DFT results

TiGeO4 (F-43m), at 1.5 GPa by DFT (r2SCAN) (remark: doubtful: two programs disagree under PBEsol) => mean NN distance 1.738 Å
ordered Mg0.5Hg0.5Se0.5Te0.5 (No. 156) by DFT-PBEsol => density 5.798 g/cm3, mean NN distance 2.650 Å, unit-cell parameter a 4.447 Å, cell parameter along the c axis 7.215 Å, mean distance between the magnesium site and the 4 closest atoms 2.709 Å
rhombohedral bismuth (No. 166) by DFT-PBE => Hill-averaged shear modulus GH 11.52 GPa, Young's modulus (Voigt–Reuss–Hill average) 30.55 GPa, C11 66.09 GPa, C12 24.22 GPa, C13 19.54 GPa, C33 28.85 GPa; vs expt.: shear modulus = 12.2 GPa (polycrystal, 298 K), Young's modulus = 31.9 GPa (isotropic), C11 = 62.3 GPa (trigonal, single crystal, 298 K), C12 = 24.9 GPa (trigonal, single crystal, 298 K, adiabatic), C13 = 24.7 GPa (trigonal, single crystal, 298 K, adiabatic), C33 = 38.2 GPa (single crystal, 298 K, adiabatic)
W6CdSiSe6 (No. 174) by DFT-PBE => cell volume per atom 20.1 Å³/atom
TiTa (Cmmm), on the lattice of TiMo by DFT (r2SCAN) => density of states within about 0.2 eV of the Fermi energy 1.424 states/eV per atom, mean magnitude of the group velocity on the Fermi surface 4.062 10⁵ m/s
chromium cobalt germanide (Cr3Co3Ge2) (No. 187) by DFT-PBE => density 8.513 g/cm3, mean NN distance 2.513 Å, unit-cell parameter a 5.075 Å, cell parameter along the c axis 4.180 Å, mean distance between the cobalt site and the 12 closest atoms 2.542 Å
In-Cu-Sn compound In2CuSn3 (No. 194) by TPSS (remark: doubtful: it includes the strain energy of another functional's geometry) => E_f 0.06 eV atom⁻¹
In3SbAs2 (No. 156) by DFT-PBEsol => cell volume per atom 30.3 Å³/atom
MnP-type iron arsenide (No. 62), +1.6% biaxial strain in the (001) plane by DFT-PBEsol => unit-cell parameter a 5.469 Å, unit cell dimension b 3.270 Å, cell parameter along the c axis 5.886 Å, density 8.251 g/cm3, mean NN distance 2.314 Å, min. As–1NN distance 2.314 Å; vs expt.: FeAs (Pnma): a = 5.44, b = 3.371, c = 6.026 Å (diffraction, on the paper's own axes); unstrained FeAs (Pnma): density = 7.83 g/cm³
Al3PAsSb (No. 8) by DFT-PBE => polycrystalline shear wave velocity 3.287 km s⁻¹, elastic-constant Debye temperature TD 373.9 K
Ag-In-Ga-Bi compound Ag9InGaBi (No. 156) by PW91 => theoretical bandgap energy 0.00 eV
ordered TiCl1.5Br1.5, freestanding sheet by PET-OMat-S (machine-learned potential) (remark: without LO-TO splitting) => maximum zone-center phonon frequency (no LO-TO splitting) 335 1/cm
In4B4As3Bi5 (No. 25) by PBE+D3 => density of states within about 0.4 eV of the Fermi energy 0.376 states/eV per atom
strontium copper oxide (Sr2Cu3O5) (No. 71), -1% biaxial strain in the (100) plane by PBE+D3 => density of states within about 0.2 eV of the Fermi energy 0.364 states/eV per atom
hafnium dioxide (No. 137), -1% uniaxial strain along [001] by PET-OMat-S (machine-learned potential) => energy difference ΔE with respect to the unstrained lattice 0.910 meV per atom, axial stress under uniaxial loading (tensile positive) -2.691 GPa
GaAl6SbAs6 (No. 8) by DFT (r2SCAN) => E_f -0.54 eV atom⁻¹
Tb-Cr-Cd compound TbCr9Cd2 (No. 127) by DFT-PBE => E_f 0.44 eV atom⁻¹
titanium platinum silicide (TiPtSi) (No. 216) by DFT-PBEsol => theoretical bandgap energy 0.89 eV
scheelite-type KTcO4 (I41/a), at 12 GPa by DFT (LDA) => cell volume per atom 12.5 Å³/atom; vs expt.: KTcO4 (I41/a) at ambient pressure: volume = 16.99 Å³/atom (diffraction)
ilmenite-type zinc metasilicate (No. 148) by DFT-PBE => E_f -2.11 eV atom⁻¹; vs expt.: ZnSiO3 (phase not stated): formation enthalpy = -1262 kJ/mol, or -2.616 eV/atom
GeSi2O6 (No. 21), +0.75% biaxial strain in the (001) plane by rigid-ion Morse (force field) => energy difference ΔE with respect to the unstrained lattice 0.682 meV per atom, mean in-plane normal stress in the tension-positive convention 0.973 GPa
hafnium titanium carbide (Hf2TiC3) (No. 139) by DFT-PBE => resistivity–mean free path product in the basal plane 29.89 10⁻¹⁶ Ω m², c-axis resistivity scaling figure of merit (ρ0λ) 28.70 10⁻¹⁶ Ω m², Hill-averaged Poisson ratio 0.203, polycrystalline longitudinal elastic wave velocity vl 6.785 km s⁻¹, polycrystalline shear wave velocity 4.143 km s⁻¹, elastic-constant Debye temperature TD 597.4 K
gold gallium oxide (AuGaO2) (No. 160) by rev-vdW-DF2 (remark: doubtful) => density of states within about 0.2 eV of the Fermi energy 0.311 states/eV per atom
zirconium niobium molybdenum nitride (ZrNb2MoN4) (No. 164), -1% biaxial strain in the (11-20) plane by DFT-PBEsol (remark: doubtful: the k-mesh, or the interpolation on it, may be too coarse) => density of states within about 0.2 eV of the Fermi energy 0.388 states/eV per atom